First-principles data

crystal	symmetry	method	result	experiment
FLaO	No. 215	r²SCAN	E_form -4.1 eV/atom	FLaO (R-3m): formation enthalpy = -1211 kJ/mol (powder, 298 K, oxide melt drop solution calorimetry)
Br₂Li₅N	No. 71	HSE	computed minimum direct band gap 3.55 eV	-
IInLi	No. 139	r²SCAN	mean atomic volume 30 Å^3/atom	-
cubic F₃Sc	-	GGA-PBEsol	mean atomic volume 16 Å^3/atom	volume = 16.15 Å³/atom (300 K, diffraction)